When C15 LaRu2 is calculated with r2SCAN+D4, the energy of formation is -0.1 eV/atom. We ran r2SCAN+D4 on AgPd(IO3)3 (P-1, No. 2) and found that its energy of formation is -0.3 eV/atom. When Ru2TiGe (Fm-3m, No. 225) is calculated with MS2, the energy of formation is -0.8 eV/atom. We ran r2SCANh on Ba5(BO3)3F (Pnma, No. 62) and found that its energy of formation is -3.2 eV/atom. When Rb2AgVS4 (Fddd) is calculated with PBE, the energy of formation is -1.0 eV/atom. When Ni3Ti-type HfPd3 is calculated with rev-vdW-DF2, the energy of formation is -0.9 eV/atom. As measured, it has a formation enthalpy of -354 kJ/mol. We ran rVV10 on Hf2InC MAX phase (P63/mmc) and found that its energy of formation is -0.6 eV/atom. When tetragonal thallium monoselenide (I4/mcm, No. 140) is calculated with PBE0, the energy of formation is -0.4 eV/atom. In experiments on it, the formation enthalpy is -61.1 kJ/mol (tetragonal, 298 K).